Calculated properties

At the DFT (PBEsol) level, trigonal PdCoSrO₆ in P3̄1m, trigonal (uniaxial strain ∥ [0001]: -1%) shows an average volume per atom of 12.8 A^3/atom. At the DFT (r2SCAN) level, cubic perovskite barium ruthenate shows an average volume per atom of 13.0 A^3/atom. When BaRuO3 (R-3m) is measured, the volume is 13.78 Å³/atom (diffraction).